DFT results

crystal, symmetry, case, method, remark, result, measured
Ni4SiGe3, Pm, -1.6% biaxial strain in the (100) plane, PBEsol, -, mean atomic volume 12.6 Å³/atom, -
CuAu-ordered InGaSb2, P-4m2, -, PBEsol, "doubtful: the k-mesh, or the interpolation on it, may be too coarse", Hill shear modulus 20.36 GPa; modulus of elasticity (Hill average) 53.33 GPa; ν_VRH 0.310; empirically predicted hardness HV 3.074 GPa; aggregate compressional wave velocity VP 3.622 km s⁻¹; transverse wave speed cT in a polycrystalline solid 1.902 km s⁻¹, -
Ge2O8SiZr, C2, -, PBE, doubtful, hole effective mass (harmonic mean over directions) 4.667 mₑ, -
Sr2ScTaO6 (strontium scandium tantalum oxide), R-3, -, PBEsol, -, static dielectric constant 46.3, -
Cs4PbSnSe6 (cesium lead tin selenide), Cm, -, LDA, doubtful, hole effective mass (harmonic mean over directions) 0.427 mₑ, -
YScAlN3 (yttrium scandium aluminum nitride), P3m1, +1.2% uniaxial strain along [1-100], LDA, without LO-TO splitting, ω_max(Γ) 668 cm^-1, -
TiReB (titanium rhenium boride), Fmmm, -, PBE, -, mean atomic volume 11.8 Å³/atom, -
lanthanum yttrium oxide (LaYO3), P3m1, +1% uniaxial strain along [11-20], HSE06@PBE, -, calculated bandgap 5.93 eV, -
As2PSc2Tl, P-6m2, -, SevenNet-l3i5 (machine-learned potential), -, ΔEf -0.49 eV atom⁻¹, -
AgCu2Al intermetallic, Cmmm, -, PBE, without LO-TO splitting, ω_max(Γ) 258 cm^-1, -
GeS2Se2Sn, P3m1, -, optB88-vdW, doubtful: the gap is so narrow that the bands may be crossed or inverted, calculated minimum direct energy gap 0.516 eV, -
α-tungsten trioxide, P4/ncc, at 4 GPa, PBEsol, -, calculated minimum direct energy gap 1.244 eV, "WO3 (P21/c) at ambient pressure: smallest direct gap 3.5 eV (direct optical gap, photoelectrochemical)"
CdHgS2 (cadmium mercury sulfide), Cm, -0.5% uniaxial strain along [100], AM05, -, conduction-band effective mass 0.06 mₑ, -
Ba2ZrTiO6, P4/mmm, -, PBE0, -, calculated minimum direct energy gap 4.173 eV, -
Mo2S3Se, P3m1, -, r2SCAN, doubtful: it includes the strain energy of another functional's geometry, ΔEf -0.91 eV atom⁻¹, -
monoclinic barium bismuthate, C2/m, +1% biaxial strain in the (100) plane, PET-OMAD-S (machine-learned potential), -, mean atomic volume 16.6 Å³/atom, unstrained BaBiO3 (C2/m): volume 16.42 Å³/atom (diffraction)